Simulation summary

BaCa2I6 in R-3m / rVV10 / V/N 43.3 Å3/atom
SrMg2Ti2O7 in Imm2, at 4 GPa / rigid-ion Morse (force field) (remark: doubtful) / V/N 10.9 Å3/atom
TiNi4 in I4/m / r2SCAN / V/N 11.3 Å3/atom
layered perovskite Sr2VO4, biaxially strained by +3% in the (001) plane / rMS-RPBEl / V/N 13.9 Å3/atom [measured: unstrained Sr2VO4 (I4/mmm): volume 13.22 Å³/atom (diffraction)]
Ta2NbWAg2 in Cmmm, No. 65 / PBEsol / V/N 17.2 Å3/atom
ZnGeTe2 in R3m, No. 160 / LDA / V/N 27.3 Å3/atom
Mo3Rh2Ni in P-6m2, No. 187 / PBEsol / V/N 13.9 Å3/atom
brownmillerite Sr2In2O5 in Ima2, No. 46, [100] axis strained uniaxially by -1.6% / PET-MAD-S 1.6 (machine-learned potential) / V/N 15.5 Å3/atom [measured: unstrained Sr2In2O5 (Ima2): volume 15.46 Å³/atom (diffraction)]